We ran GFN1-xTB (tight binding) on Al4NP3 in P3m1, no. 156 (remark: without LO-TO splitting) and found that its highest-frequency Γ mode without LO–TO splitting is 517 cm^-1.
We ran PBEsol on TiRhAu in C2/c (remark: without LO-TO splitting) and found that its highest-frequency Γ mode without LO–TO splitting is 241 cm^-1.
We ran r2SCAN on AlLuMgY in F-43m, no. 216 (remark: without LO-TO splitting) and found that its highest-frequency Γ mode without LO–TO splitting is 247 cm^-1.
When B2Nb4SnTe in P-6m2, no. 187 (+2.4% strain applied along the [11-20] axis) is calculated with PBEsol (remark: without LO-TO splitting), the highest-frequency Γ mode without LO–TO splitting is 636 cm^-1.
We ran HSE06 on Br3I2NaTl4 in C2/m, no. 12 (remark: without LO-TO splitting) and found that its highest-frequency Γ mode without LO–TO splitting is 173 cm^-1.
When FrLuTe2 in P63/mmc, no. 194 is calculated with r2SCAN (remark: without LO-TO splitting), the highest-frequency Γ mode without LO–TO splitting is 154 cm^-1.
When SrPbO3 in C2/m is calculated with PBEsol (remark: without LO-TO splitting), the highest-frequency Γ mode without LO–TO splitting is 585 cm^-1.
Measurements on unstrained KAuSe2 (P4/mbm) find a highest zone-centre phonon of 231 cm⁻¹ (far-infrared absorption). When KAuSe2 in P4/mbm (-1% biaxial strain in the (100) plane) is calculated with HSE06 (remark: without LO-TO splitting), the highest-frequency Γ mode without LO–TO splitting is 236 cm^-1.